In the lab, CO2 (Pa-3) shows a Poisson's ratio of 0.26 (80 K). CO2 (P42/mnm, no. 136) was studied in r²SCAN+D3(BJ), where its c33 equals 14.73 GPa, its c44 equals 8.46 GPa and its polycrystalline Poisson's ratio ν (Hill average) equals 0.282. Within PBEsol, IrKTe2 (R-3m, no. 166) is found to have a c33 of 48.77 GPa, a c44 of 20.51 GPa, a polycrystalline Poisson's ratio ν (Hill average) of 0.269, an aggregate compressional wave velocity VP of 3.350 km/s, a transverse elastic wave velocity in the polycrystal of 1.883 km/s and a Debye temperature derived from elastic moduli of 207.0 K. NiHf4As (P4/mcc, no. 124) was studied in PBEsol, where its c33 equals 214.7 GPa, its c44 equals 82.96 GPa, its polycrystalline Poisson's ratio ν (Hill average) equals 0.316, its aggregate compressional wave velocity VP equals 4.131 km/s, its transverse elastic wave velocity in the polycrystal equals 2.141 km/s and its Debye temperature derived from elastic moduli equals 271.9 K. Y3Sb2Te (P-3m1, no. 164) was studied in r2SCAN, where its c33 equals 97.02 GPa, its c44 equals 53.04 GPa, its polycrystalline Poisson's ratio ν (Hill average) equals 0.243, its aggregate compressional wave velocity VP equals 4.406 km/s, its transverse elastic wave velocity in the polycrystal equals 2.567 km/s and its Debye temperature derived from elastic moduli equals 273.4 K. Within r2SCAN, RhV3Ti2 (R-3m, no. 166) is found to have a c33 of 306.5 GPa, a c44 of 84.74 GPa, a polycrystalline Poisson's ratio ν (Hill average) of 0.325, an aggregate compressional wave velocity VP of 6.560 km/s, a transverse elastic wave velocity in the polycrystal of 3.343 km/s and a Debye temperature derived from elastic moduli of 454.5 K. Ag6TaSb (P4/mmm, no. 123) was studied in PBEsol, where its c33 equals 119.2 GPa, its c44 equals 41.24 GPa, its polycrystalline Poisson's ratio ν (Hill average) equals 0.406, its aggregate compressional wave velocity VP equals 3.662 km/s, its transverse elastic wave velocity in the polycrystal equals 1.460 km/s and its Debye temperature derived from elastic moduli equals 188.6 K. chalcopyrite AlCuSe2 was studied in PBEsol, where its c33 equals 99.01 GPa, its c44 equals 40.50 GPa, its polycrystalline Poisson's ratio ν (Hill average) equals 0.323, its aggregate compressional wave velocity VP equals 4.828 km/s, its transverse elastic wave velocity in the polycrystal equals 2.469 km/s and its Debye temperature derived from elastic moduli equals 297.3 K. MoPt2Al4 (R-3m) (on the lattice of CrPt2Al4) was studied in PBEsol, where its c33 equals 297.6 GPa, its c44 equals 70.25 GPa, its polycrystalline Poisson's ratio ν (Hill average) equals 0.316, its aggregate compressional wave velocity VP equals 5.598 km/s, its transverse elastic wave velocity in the polycrystal equals 2.903 km/s and its Debye temperature derived from elastic moduli equals 391.3 K.